Calculated properties

Within PBE, MoP [P-6m2] (+1% biaxial strain in the (0001) plane) is found to have a cell length a of 3.275 Å, a c-axis lattice parameter of 3.177 Å, a mass per unit volume of 7.141 g cm⁻³, an average nearest-neighbor distance ⟨d_NN⟩ of 2.470 Å, a minimum first-shell distance around Mo of 2.470 Å and a distance from molybdenum to the furthest atom in its first coordination sphere of 2.470 Å. Measurements on unstrained MoP (P-6m2) find a = 3.22, c = 3.19 Å and a density of 7.271 g/cm³ (X-ray).
Within PBE, CuLiIBr [R3m] (remark: doubtful) is found to have an average electronic part of the relative permittivity of 4.248.